In the lab, Ge2N2O (Cmc21) shows a volume of 13.68 Å³/atom (diffraction).
Task: estimate the PBE result for Ge2N2O (space group Imm2, No. 44).
Answer: V/N 14.3 Å3/atom

In the lab, NaSbO3 (Pnma) shows a volume of 11.21 Å³/atom (diffraction).
Task: estimate the PBE result for orthorhombic perovskite sodium antimonate.
Answer: V/N 11.8 Å3/atom

Task: estimate the r2SCAN result for W3Ti2SiC6 (space group P-62m, No. 189).
Answer: V/N 11.7 Å3/atom

Task: estimate the PBEsol result for Ba2BiSbO4Cl2 (space group Amm2, No. 38).
Answer: V/N 20.8 Å3/atom

Task: estimate the PBE result for Mg5ZnGaAl3O12 (space group Cm).
Answer: V/N 11.0 Å3/atom

In the lab, InSb (F-43m) shows a volume of 33.85 Å³/atom (diffraction).
Task: estimate the LDA result for indium antimonide-I.
Answer: V/N 33.5 Å3/atom

When MgTi2O5 (Cmcm) is measured, the volume is 11.37 Å³/atom (diffraction).
Task: estimate the MACE-MPA-0 (machine-learned potential) result for pseudobrookite magnesium dititanate.
Answer: V/N 11.7 Å3/atom

Task: estimate the PBEsol result for Cd2MgHgS2Te2 (space group Cm, No. 8).
Answer: V/N 28.9 Å3/atom

Q: What does PBE give for IrPtO4 (space group Cmmm)?
A: The V/N is 11.1 Å3/atom.

Task: estimate the SevenNet-0 (machine-learned potential) result for LiNaS (space group F-43m, No. 216).
Answer: V/N 20.2 Å3/atom

Q: What does MACE-MPA-0 (machine-learned potential) give for Mg4Ge2SnSiN8 (space group P1, No. 1)?
A: The V/N is 12.4 Å3/atom.

Task: estimate the Tersoff (force field) result for Si3Ge5 (space group P-43m, No. 215).
Answer: V/N 21.6 Å3/atom

Q: What does r2SCAN give for Na4Ag3AuTe2Se2 (space group Fmm2)?
A: The V/N is 23.6 Å3/atom.

Q: What does PET-OMat-S+D3(BJ) (machine-learned potential) give for Ga8Te2SeS5 (space group P3m1, No. 156)?
A: The V/N is 23.8 Å3/atom.

Task: estimate the PET-MAD-S 1.6 (machine-learned potential) result for Sc4InN5 (space group C2/m).
Answer: V/N 11.6 Å3/atom

Experiment gives Hg2GeO4 (Fddd) a volume of 14.35 Å³/atom (diffraction).
Task: estimate the LDA result for Hg2GeO4 (space group Fddd, No. 70).
Answer: V/N 13.8 Å3/atom

Task: estimate the MACE-MPA-0 (machine-learned potential) result for Ni2GeSi (space group Pmm2, No. 25).
Answer: V/N 12.4 Å3/atom

Q: What does PBEsol give for FeNi2Pt (space group P4/mmm, No. 123)?
A: The V/N is 11.9 Å3/atom.

Task: estimate the PBE result for SmPtSi3 (space group I4mm, No. 107).
Answer: V/N 18.0 Å3/atom

Task: estimate the PBE+D3(BJ) result for Ag2AlF5 (space group P4/mmm, No. 123).
Answer: V/N 14.4 Å3/atom

Measurements on MgV2O6 (C2/m) find a volume of 11.28 Å³/atom (diffraction).
Q: What does PBEsol give for MgV2O6 (space group C2/m)?
A: The V/N is 13.2 Å3/atom.

Q: What does PBEsol give for In2Al2As3N (space group P3m1, No. 156)?
A: The V/N is 22.0 Å3/atom.

Task: estimate the PBEsol result for SnSi2Ge3 (space group Imm2, No. 44).
Answer: V/N 23.5 Å3/atom

Task: estimate the vdW-DF-cx result for TeSe2 (space group C2, No. 5).
Answer: V/N 27.4 Å3/atom

Q: What does PBEsol give for HfZrSi2 (space group P21/c, No. 14)?
A: The V/N is 17.0 Å3/atom.

Q: What does PBE give for Al5Ga3P7Sb (space group Cm, No. 8)?
A: The V/N is 21.9 Å3/atom.

Task: estimate the PET-OMat-S+D3(BJ) (machine-learned potential) result for Cd4SSe3 (space group Pmm2, No. 25).
Answer: V/N 27.8 Å3/atom

Experiment gives Au3In (Pmmn) a volume of 17.98 Å³/atom (diffraction).
Task: estimate the LDA result for epsilon-Au3In.
Answer: V/N 17.6 Å3/atom

Task: estimate the MACE-MPA-0 (machine-learned potential) result for perovskite barium zirconium sulfide.
Answer: V/N 25.4 Å3/atom

Task: estimate the PBE result for orthorhombic Ti3Sn.
Answer: V/N 18.0 Å3/atom

Q: What does SevenNet-0 (machine-learned potential) give for MgCdSTe (space group R3m, No. 160)?
A: The V/N is 29.7 Å3/atom.

Q: What does PET-OMat-S (machine-learned potential) give for GaPSe4 (space group I-4, No. 82)?
A: The V/N is 28.2 Å3/atom.